DFT results

TlSe-type InGaSe2 (I4/mcm), +0.8% uniaxial strain along [110]
functional: r2SCAN
E_strained − E_unstrained: 0.178 meV atom⁻¹
longitudinal stress in uniaxial tension (+) or compression (−): 0.274 GPa

U2OsC2 (I4/mmm), +2.4% biaxial strain in the (001) plane
functional: r2SCAN
remark: doubtful
spin polarization ratio near the Fermi energy: 59.79 %
E_strained − E_unstrained: 19.41 meV atom⁻¹
average in-plane stress (σ_xx + σ_yy)/2 (tensile > 0): 7.676 GPa

C4H10N2O4 (Pccn), biaxially strained by -1% in the (010) plane
functional: r2SCAN+D3(BJ)-ATM
E_strained − E_unstrained: 0.170 meV atom⁻¹
average in-plane stress (σ_xx + σ_yy)/2 (tensile > 0): -0.319 GPa

intermetallic Ag7Al (Fm-3m)
functional: HISS
calculated band gap: 0.00 eV

CaLaIn4 (F-43m)
functional: r2SCAN
density: 6.514 g/cm^3
nearest-neighbor distance averaged over all atoms: 3.240 Å
unit-cell parameter a: 8.666 Å
avg. NN distance at the In site (6 neighbors): 3.064 Å

ZrMoSi (zirconium molybdenum silicide) (P-62m)
functional: PET-OMat-S (machine-learned potential)
mean atomic volume: 16.9 A^3/atom

AlB2N2As (P3m1)
functional: PBEsol
electronic density of states near the Fermi level (within about 0.2 eV): 0.059 states/eV per atom

GaAl4As2Sb3 (I-4m2), -0.5% biaxial strain in the (001) plane
functional: HSE06
unit-cell parameter a: 4.203 Å
lattice parameter c: 30.00 Å
density: 4.340 g/cm^3
nearest-neighbor distance averaged over all atoms: 2.569 Å
shortest As–neighbor distance in the first coordination shell: 2.500 Å
distance from As to its farthest first-shell neighbor: 2.509 Å

intermetallic BaLa4Y4 (I4/mmm)
functional: vdW-DF-cx
electronic density of states near the Fermi level (within about 0.2 eV): 1.455 states/eV per atom

K6O2ClBr (Cmmm)
functional: PBEsol
CBM effective mass: 0.37 m_0

Ti2WMn3 (P4/mmm)
functional: PBEsol
mean atomic volume: 12.8 A^3/atom

intermetallic CrCo8 (I4/mmm)
functional: PBEsol
remark: doubtful
unit-cell parameter a: 7.360 Å
lattice parameter c: 3.470 Å
density: 9.249 g/cm^3
nearest-neighbor distance averaged over all atoms: 2.452 Å
shortest Co–neighbor distance in the first coordination shell: 2.451 Å
distance from Co to its farthest first-shell neighbor: 2.455 Å

GeSn3TeSe3 (Immm)
functional: PBEsol
remark: doubtful: the cells may differ in a second way, such as a distortion that only some of them made, so their differences needn't come from the stated change
ΔE relative to the Amm2 configuration: 1.080 meV atom⁻¹

Gd2Cu2S5 (P42/m)
functional: HSEsol
electronic density of states near the Fermi level (within about 0.4 eV): 0.171 states/eV per atom
spin polarization ratio near the Fermi energy: 8.30 %
maximum local spin moment: 7.003 μ_B

NbNi2Al3 (P4/mmm)
functional: r2SCAN
mean atomic volume: 13.3 A^3/atom

Li2UO4 (lithium uranium oxide) (I4/mmm)
functional: revTPSS
mean atomic volume: 14.1 A^3/atom
experimental value: Li2UO4 (Pnma): volume 11.73 Å³/atom (diffraction)